Calculated properties

Sr₄Sn₂PO₇ (space group Cmm2, orthorhombic), dopants far apart; HSE06; calculated largest eigenvalue gap in the neighborhood of the Fermi level 1.477 eV; calculated HOMO-LUMO gap 0.000 eV; total magnetization of the cell 2 μB; max. atomic spin moment m_s 0.351 μB
SrLaAuSTe2 (space group Cmcm), Na substituting for Sr, 1 in 6; HSE06 (remark: doubtful: the cells may differ in a second way, such as a distortion that only some of them made, so their differences needn't come from the stated change); calculated largest eigenvalue gap in the neighborhood of the Fermi level 1.372 eV; calculated HOMO-LUMO gap 0.000 eV
Hf₂Zr₂S₇Se (space group P3m1, trigonal), neutral sulfur vacancy defect (site 6 of 7), 48-atom simulation cell; DD-r²SCANH (remark: doubtful: the moment doesn't fit the electron count, so bands are partly filled on this k-mesh); calculated largest eigenvalue gap in the neighborhood of the Fermi level 0.516 eV; calculated HOMO-LUMO gap 0.000 eV; total magnetization of the cell 1.5 μB; max. atomic spin moment m_s 0.193 μB
Cd₂ZnSe₃ (space group P31m, trigonal), substitutional tellurium impurity at the selenium site (next to 3 Cd and 1 Zn), 1 out of 18; HSE06; calculated largest eigenvalue gap in the neighborhood of the Fermi level 1.597 eV; calculated HOMO-LUMO gap 1.597 eV; vs expt.: undoped Cd2ZnSe3 (alloy, P63mc): band gap = 1.99 eV (295 K, photoluminescence)